With DFT (r2SCAN), we obtain for CaPtO3 [No. 194] a mean atomic volume of 13.2 Å³/atom. Measurements on CaPtO3 (Cmcm) find a volume of 11.40 Å³/atom (diffraction). With DFT (r2SCAN), we obtain for K3RhO4 [I4/mmm] a mean atomic volume of 17.4 Å³/atom. Calculations on In7GaSe4S4 [No. 156] (external pressure of 1 GPa) with rev-vdW-DF2 yield a mean atomic volume of 26.8 Å³/atom. With vdW-DF2, we obtain for Ge2Hg2STe3 [No. 123] a mean atomic volume of 31.6 Å³/atom. With SevenNet-l3i5 (machine-learned potential), we obtain for Nb2V3N5 [P-6m2] a mean atomic volume of 9.7 Å³/atom. With DFT-PBEsol, we obtain for NbCrMo2C2N2 [No. 164] a mean atomic volume of 9.8 Å³/atom. With DFT-PBEsol, we obtain for Fe7Co5PdNi [No. 99] a mean atomic volume of 11.3 Å³/atom. With PET-MAD-S 1.6 (machine-learned potential), we obtain for Sc3NiZn2 [No. 164] (external pressure of 6 GPa) a mean atomic volume of 16.4 Å³/atom. With PET-OMat-S+D3(BJ) (machine-learned potential), we obtain for Hf2SSe3 [P3m1] (-2% biaxial strain in the (0001) plane) a mean atomic volume of 22.9 Å³/atom. With DFT (r2SCAN), we obtain for WAlO4 [Cmmm] (+1.5% biaxial strain in the (001) plane) a mean atomic volume of 10.1 Å³/atom. Experimentally, unstrained WAlO4 (C2/m) has a volume of 9.78 Å³/atom (diffraction). Calculations on TaNi3Si5 [Imm2] with GFN1-xTB (tight binding) (remark: doubtful: it relaxed to a cell whose proportions differ from the given one's by over 8%) yield a mean atomic volume of 15.3 Å³/atom. Calculations on Nb5Ag2 [No. 139] with DFT-PBEsol yield a mean atomic volume of 17.3 Å³/atom. Calculations on Co2S [Cmcm] with rev-vdW-DF2 yield a mean atomic volume of 13.8 Å³/atom. Calculations on LiAg2NbSe4 [P-42m] with PET-OMat-S (machine-learned potential) yield a mean atomic volume of 30.5 Å³/atom. With DFT (r2SCAN), we obtain for La2CdS4 [No. 227] a mean atomic volume of 28.9 Å³/atom. Calculations on Co2PtNi [No. 51] (external pressure of 4 GPa) with MACE-MPA-0 (machine-learned potential) yield a mean atomic volume of 12.1 Å³/atom. With DFT-PBEsol, we obtain for YScSb [No. 129] a mean atomic volume of 24.8 Å³/atom. With DFT (r2SCAN), we obtain for Cd3HgSeS3 [No. 38] a mean atomic volume of 26.5 Å³/atom. With OFR2, we obtain for W2N [No. 162] a mean atomic volume of 12.2 Å³/atom. Calculations on ordered Ge0.125Si0.875 [No. 166] (+1.6% biaxial strain parallel to (0001)) with SevenNet-l3i5 (machine-learned potential) yield a mean atomic volume of 23.9 Å³/atom. With MACE-MPA-0 (machine-learned potential), we obtain for MnFeCo2Ni4 [Pmm2] a mean atomic volume of 11.4 Å³/atom. With MACE-MPA-0 (machine-learned potential), we obtain for CdHg3S2Te2 [No. 160] (ε_[1-100] = -1%, uniaxial) a mean atomic volume of 31.9 Å³/atom. With MEAM (force field), we obtain for Ti5Ni3 [No. 123] a mean atomic volume of 14.2 Å³/atom. Calculations on C14H14N4O4 [P-1] (at 1 GPa) with rVV10 yield a mean atomic volume of 8.7 Å³/atom. When C14H14N4O4 (P-1) at ambient pressure is measured, the volume is 9.93 Å³/atom (298 K, diffraction).